DFT results

antifluorite K2O (Fm-3m); PBEsol; lattice constant a 6.336 Å [observed: a = 6.453 Å (fluorite or antifluorite)]
rutile tin dioxide; BLYP; bulk modulus 155 GPa [observed: bulk modulus = 205 GPa]
zircon-type holmium phosphate; HSE06 (remark: without LO-TO splitting); top optical phonon 1077 cm⁻¹ [observed: highest zone-centre phonon = 1055 cm⁻¹ (295 K, micro-Raman)]
P₂S₆Sn (R3, rhombohedral), structure relaxed with r2SCAN+rVV10; G₀W₀@HSE06; calculated band gap 2.68 eV [observed: band gap = 2.3 eV (layered rhombohedral R3, single crystal, UV-Vis-NIR transmission)]
tetragonal pentamolybdenum trisilicide (I4/mcm, tetragonal); rVV10; volume 14.7 Å³ per atom [observed: volume = 14.17 Å³/atom (diffraction)]
dinickel boride (I4/mcm, tetragonal); rev-vdW-DF2; lattice constant a 4.952 Å; lattice constant c 4.253 Å [observed: a = 4.99, c = 4.244 Å (CuAl2 type)]
orthoferrite SmFeO₃, geometry optimized at the r²SCAN+U level; r²SCAN+U with independent particles and HSE06's gap, where absorption reaches 1 per μm (remark: 4f levels left out); calculated optical gap 3.75 eV [observed: optical gap = 2.06 eV]
Nd4InSbS9 (P43212); r2SCAN; lattice constant a 10.206 Å; lattice constant c 28.034 Å [observed: a = 10.072, c = 27.829 Å (293 K, diffraction)]
perovskite NaO₃Os; optB88-vdW; isotropic shear modulus 90.7 GPa; isotropic Young's modulus 228 GPa; isotropic Poisson's ratio 0.260; elastic constant C11 280 GPa; elastic constant C12 72.4 GPa; elastic constant C13 144 GPa
BaO₁₂Sm₂Ti₄ (Pm, monoclinic), structure relaxed with r2SCAN+rVV10; r2SCAN; electronic permittivity 5.53
wurtzite beryllium oxide; B3LYP; volume 6.9 Å³ per atom [observed: volume = 6.90 Å³/atom (diffraction)]
monoclinic bismuth iron molybdate; HSE06; spin moment of Fe 3.88 μB
ScAg2 (I4/mmm); PET-MAD (a learned potential that was trained on r²SCAN), at its own relaxed structure and not DFT's; energy of formation -0.28 eV per atom
BaGa₂Ge₂O₈ (P2₁/c, monoclinic); r²SCANh; lattice constant a 8.784 Å; lattice constant b 9.927 Å; lattice constant c 9.354 Å; cell angle β 90.34 degrees
α-BiB3O6 (C2); optB88-vdW, Reuss's bound, as under hydrostatic pressure; bulk modulus 23 GPa [observed: bulk modulus = 38 GPa (high-pressure powder XRD)]
barium magnesium fluoride (Cmc2₁, orthorhombic); SCAN; volume 14.3 Å³ per atom [observed: volume = 14.43 Å³/atom (10 K, diffraction)]
Ni2TaAl (Fm-3m); revTPSS; volume 12.9 Å³ per atom
vacancy-ordered double perovskite cesium tellurium bromide, structure relaxed with r2SCAN+rVV10; G₀W₀@r²SCAN; calculated least direct gap 3.69 eV
sodium hexatitanate (C2/m, monoclinic), based on the r2SCAN crystal structure; B3LYP; calculated band gap 4.91 eV [observed: band gap = 3.5 eV (powder)]
Ba₄Cl₂Ge₃S₉ (P6₃, hexagonal); PBE; volume 29.3 Å³ per atom [observed: volume = 27.96 Å³/atom (293 K, diffraction)]
spinel zinc ferrite; revPBE; volume 11.2 Å³ per atom [observed: volume = 10.74 Å³/atom (diffraction)]
Cs2KMnF6 (Fm-3m); PBE+D3; lattice constant a 9.113 Å [observed: a = 9.067 Å (single crystal, single-crystal X-ray diffraction)]
Cs₂Ge₃Se₈Zn (P2₁2₁2₁, orthorhombic); r2SCAN; energy of formation -0.77 eV per atom
L12 Cu₃Pd; RPBE; lattice constant a 3.761 Å [observed: a = 3.65 Å (L1_2)]
La5Si3 (I4/mcm); LDA; volume 25.9 Å³ per atom [observed: volume = 28.05 Å³/atom (diffraction)]
Pb2NbO2(SeO3)2Cl (P21); PBE0; calculated least direct gap 4.56 eV
zirconium tungstate (P2₁3, cubic); PBE; energy of formation -2.51 eV per atom
calcite-type cobalt carbonate; PBEsol; lattice constant a 4.614 Å; lattice constant c 14.618 Å [observed: a = 4.68 Å (cobaltocalcite)]
tantalum tetrachloride (C2/m, monoclinic); HSEsol; energy of formation -1.47 eV per atom [observed: formation enthalpy = -705 kJ/mol (monoclinic, 298 K)]
nickel oxide (Fm3̄m, cubic); HSE06 (remark: of the electrons alone, at long wavelengths); refractive index 2.26; birefringence 0.000 [observed: refractive index = 2.33 (298 K, in the visible), size of the birefringence = 0.003 (at 590 nm, thin layer, single antiferromagnetic domain below Néel temperature, optic axis [111], approximate)]
GeIn₂Na₂S₆ (Cc, monoclinic), structure relaxed with r2SCAN+rVV10; G₀W₀@r²SCAN; calculated band gap 4.05 eV [observed: band gap = 3.17 eV (powder, 298 K, UV-vis diffuse reflectance)]
NaBa4Sb3O12 (Im-3m); r²SCAN+D4; energy of formation -2.42 eV per atom